Simulation summary

compound & symmetry & system & method & remark & result & experimental value \\
\hline
Zr₆Si₂BC & C2/m & SL with (m, n) = (1, 1) & PET-OMat-S (machine-learned potential) & - & compression modulus 137 GPa & - \\
Ca2Mg2TaNbN6 & P1 & 2 + 2 superlattice & PET-MAD-S 1.6 (machine-learned potential) & - & compression modulus 130 GPa & - \\
CdInBiSe & R3m & - & r2SCAN meta-GGA & - & theoretical density 6.333 g/cm^3; average nearest-neighbor distance 2.738 Å; a-axis lattice constant 4.590 Å; lattice parameter c 22.21 Å; average distance between Bi and its 4 nearest neighbours 2.858 Å & - \\
Ti2Cu3Ag3 & Pmm2 & 1 + 1 superlattice & DFT (PBEsol) & - & ΔEf 0.0 eV/atom & - \\
Mo2C & P-3m1 & - & rev-vdW-DF2 & - & ΔEf -0.1 eV/atom & Mo2C (hexagonal, P63/mmc): formation enthalpy = -11 kcal/mol \\
ordered In₂Se₀.₅S₀.₅ & R3̄m & SL with (m, n) = (2, 2) & HSE06 hybrid DFT & - & electronic density of states near the Fermi level (within about 0.4 eV) 0.288 states/eV per atom & - \\
Au₂MnRhS₄ & P2 & SL with (m, n) = (1, 1) & optPBE-vdW & - & magnetic moment 0.3 μB/atom & - \\
HgBiAs & R3m & - & DFT (PBEsol) & - & computed energy gap 0.0 eV & - \\
Ca₂HfTiSb₄ & P2/m & SL with (m, n) = (1, 1) & DFT (PBEsol) & - & volume 26 Å³/atom & - \\
TaNbCr₂C₂ & P3m1 & - & PET-OMat-S (machine-learned potential) & - & ΔEf -0.2 eV/atom & - \\
ZrTiTaVN₂ & Pmm2 & SL with (m, n) = (1, 1) & LAK & doubtful: it includes the strain energy of another functional's geometry & ΔEf -1.2 eV/atom & - \\
GeSe₂ & P4₂/nmc & - & r²SCAN+D3(BJ) & - & volume 26 Å³/atom & - \\
ordered AgBr₀.₅I₀.₅ & - & ultrathin sheet, parallel-stacked bilayer with I in the hollow position & r²SCAN+D3(BJ) & doubtful & ionization energy 6.3 eV & - \\
MgTaAu2 & P4/mmm & - & DFT (PBEsol) & - & volume 17 Å³/atom & - \\
ordered Hg₀.₅Cd₀.₅Se & I4̄2d & - & r2SCAN meta-GGA & - & ΔEf -0.5 eV/atom & - \\
2H-GeC & - & - & PBEsol+D3(BJ) & - & compression modulus 176 GPa & - \\
Sc₄Hf₂TlIn & P4/mmm & SL with (m, n) = (3, 3) & r2SCAN meta-GGA & - & volume 23 Å³/atom & - \\
Fe₄Ti₂SiGe & P4/nmm & SL with (m, n) = (2, 2) & DFT (PBEsol) & - & ΔEf -0.7 eV/atom & - \\
Co₃Ru₃Al₅Ge & Cmmm & SL with (m, n) = (2, 2) & DFT (PBEsol) & - & theoretical density 7.689 g/cm^3; average nearest-neighbor distance 2.498 Å; a-axis lattice constant 4.134 Å; cell parameter along the b axis 12.40 Å; lattice parameter c 11.59 Å; average distance between Co and its 8 nearest neighbours 2.498 Å & - \\
KAu2P & I-42d & - & HSE06 hybrid DFT & doubtful & ΔEf -0.4 eV/atom & - \\
UPS & P4/nmm & - & DFT (PBEsol) & - & magnetic moment 0.7 μB/atom & saturation moment per atom = 0.3467 μB (5 K, spontaneous moment from easy-axis magnetisation) \\
TaTiNbMo₃ & P2/m & SL with (m, n) = (1, 1) & PET-MAD-S 1.6 (machine-learned potential) & - & volume 17 Å³/atom & - \\
MoPdCoNiGe₂ & P4mm & SL with (m, n) = (1, 1) & DFT (PBEsol) & - & ΔEf -0.3 eV/atom & - \\
WPtAl & P4/nmm & - & MACE-MPA-0 (machine-learned potential) & - & ΔEf -0.3 eV/atom & - \\